Simulation summary

rock-salt BaS in Fm-3m, Ba vacancy, in the growth that favours it most
functional: r2SCAN+rVV10 with HSE06 band edges
remark: further charges may be stable
energy of defect formation with the Fermi level at the gap centre: 1.79 eV

CoCl2·H2O in Pna21, (110) surface, ending in H over H and O, from the bulk band edges
functional: HSE06
ionisation energy: 7.1 eV

monoclinic Ba3Si2As4 in C2/c, monoclinic, hole self-trapping
functional: r2SCAN+rVV10
remark: no self-trapped carrier was found
polaron stabilization energy: 0.00 eV

Ag2VO2(AsO4) in P-1
functional: r2SCAN with HSE06 band edges
remark: only lower bounds
n-type pinning energy below the conduction band minimum: 0.85 eV

orthorhombic ZnV3O8 in Iba2, orthorhombic
functional: r2SCAN+U
volume per atom: 12 Å³/atom
observed: volume 12.44 Å³/atom (diffraction)

cubic ZnRh2O4 in Fd-3m, cubic, zinc-on-rhodium antisite, at the allowed chemical potentials that minimize its formation energy
functional: r2SCAN with HSE06 band edges
remark: further charges may be stable
energy of defect formation with the Fermi level at the gap centre: -0.15 eV

TiRuSi in Pnma, (001) surface, ending in Ti over Si
functional: r²SCAN
specific surface energy: 2.6 J/m2

trigonal ScMgPd2Ga2(0001) surface in P-3m1, trigonal, terminated by half a layer of Mg over PdGa
functional: r²SCAN
displacement of surface magnesium atoms away from the middle of the slab: -0.23 angstrom

rhombohedral RbTmO2 in R-3m, rhombohedral, thulium self-interstitial, at the allowed chemical potentials that minimize its formation energy
functional: r2SCAN with HSE06 band edges
remark: further charges may be stable
energy of defect formation with the Fermi level at the gap centre: 5.47 eV

Al3SbC3 in R-3m, rhombohedral, random substitutional alloy
functional: r²SCAN
remark: The cell didn't keep the structure that is given, since its atoms moved up to 1.8 Å from their sites and it was strained by 5%, so its values are those of a distorted form
ΔE_f: 0.3 eV per atom

BaCaSiS4 in P21/m, (010) surface, ending in half a plane of S over BaCaSiS2, from the bulk band edges
functional: r2SCAN+rVV10
ionisation energy: 6.3 eV

rhombohedral GaAlP2 in R3m, rhombohedral, phosphorus-site vacancy, site at 0 0 0.62, multiplicity 3, Wyckoff letter a
functional: r2SCAN with HSE06 band edges
remark: further charges may be stable
number of unpaired electrons per defect of charge +3: 0.00
number of unpaired electrons per defect of charge +1: 0.00
number of unpaired electrons per defect of charge 0: 1
number of unpaired electrons per defect of charge -1: 0.00
number of unpaired electrons per defect of charge -2: 1